DFT results

| crystal | space group | method | atomic volume [Å^3/atom] | measured |
|---|---|---|---|---|
| Pd3PtZn4 | I4/mmm, no. 139 | r2SCAN | 14.0 | - |
| LiNbTcBi | F-43m, no. 216 | HSE06 | 16.4 | - |
| MgSb2 | I4122 | r2SCAN | 31.3 | - |
| Hf6ON2 | P-31m, no. 162 | r2SCAN | 15.3 | - |
| RbSn3Sb3 | Pnma | HSE06 | 37.2 | - |
| ThRhSn | P-62m, no. 189 | r²SCAN+rVV10 | 22.3 | - |
| UMnC2 | P4/nmm | r2SCAN | 11.9 | - |
| Ba4Ga6O12Te | I-43m, no. 217 | r2SCAN | 20.7 | - |
| Se5S | C2 | r2SCAN | 29.0 | - |
| Hf6Al2O | Fm-3m, no. 225 | r2SCAN | 18.4 | - |
| delafossite CuTaN2 | - | r²SCAN+rVV10 | 12.3 | volume 12.38 Å³/atom (293 K, diffraction) |
| NF3 | P-3, no. 147 | rev-vdW-DF2 | 15.3 | - |